DFT results

According to MACE-MPA-0 (machine-learned potential), SrZnC$_2$O$_6$ (R$\bar{3}$) has an average volume per atom of 12.1 Å3/atom.
According to MACE-MPA-0 (machine-learned potential), BaCuSnGe2 (I4mm) has an average volume per atom of 24.0 Å3/atom.
According to PET-MAD-S 1.6+D3(BJ) (machine-learned potential), Rb$_2$CdZnP$_2$ (P$\bar{6}$m2) has an average volume per atom of 27.5 Å3/atom.
At the PBEsol level, K$_2$PtS$_2$ (Immm) shows an average volume per atom of 23.6 Å3/atom. In the lab, it shows a volume of 23.82 Å³/atom (diffraction).